Simulation summary

Hf2Li2N5Sc2 (P-3m1)
functional: r²SCAN
cell volume per atom: 12.7 Å³ per atom

HfMg4N8Ti3 (R-3m)
functional: r2SCAN+rVV10
cell volume per atom: 10.1 Å³ per atom

GaGe2Ru3 (Cmmm)
functional: r²SCAN
cell volume per atom: 13.5 Å³ per atom

Ge2Ir2LiSn2 (R-3m)
functional: r²SCAN
cell volume per atom: 17.2 Å³ per atom

GeSi4As (R-3m)
functional: r2SCAN+D4
cell volume per atom: 21.3 Å³ per atom

Bi13O20 (I23)
functional: r²SCAN
cell volume per atom: 16.7 Å³ per atom
lab value: volume 16.32 Å³/atom (diffraction)

BNi4Y (P6/mmm)
functional: r²SCAN
cell volume per atom: 12.2 Å³ per atom

AsDy15O24 (P1)
functional: r²SCAN
cell volume per atom: 14.9 Å³ per atom

Os2Ga5Si (C2/m)
functional: revTPSS
cell volume per atom: 17.2 Å³ per atom

Cd8GaP15 (P1)
functional: r2SCANh
cell volume per atom: 23.5 Å³ per atom

CuNi12O6(OH)10F4 (C2/m)
functional: r2SCAN+U
cell volume per atom: 8.6 Å³ per atom

RbBaTaNb4O9 (P4mm)
functional: r²SCAN
cell volume per atom: 13.2 Å³ per atom

Ba3Ca4Cl2H12 (P-6)
functional: r²SCAN
cell volume per atom: 15.9 Å³ per atom

Cs16Li16Co7O28(PO4) (P1)
functional: r2SCAN+U
cell volume per atom: 16.5 Å³ per atom

B4Cd2Ti3 (Immm)
functional: r²SCAN
cell volume per atom: 12.1 Å³ per atom

Ir5Si3 (R-3m)
functional: MS2
cell volume per atom: 14.2 Å³ per atom

F2LaS2Y (P63mc)
functional: r2SCAN+rVV10
cell volume per atom: 21.3 Å³ per atom

BMg4O16Ti7 (P1)
functional: r2SCAN+U
cell volume per atom: 11.2 Å³ per atom

RbMgAs (P4/nmm)
functional: r²SCAN
cell volume per atom: 28.6 Å³ per atom

monoclinic Gd2MoO6
functional: r2SCAN+rVV10
cell volume per atom: 13.1 Å³ per atom

Al2MgTe4 (R-3m)
functional: optB88-vdW
cell volume per atom: 31.6 Å³ per atom

Ge3V5 (I4/mcm)
functional: r²SCAN
cell volume per atom: 13.8 Å³ per atom
lab value: Ge3V5 (P63/mcm): volume 14.23 Å³/atom (diffraction)

B8Ga2In2Ti7 (P-3m1)
functional: r²SCAN
cell volume per atom: 12.2 Å³ per atom

W3B4 (P-4m2)
functional: r²SCAN
cell volume per atom: 9.7 Å³ per atom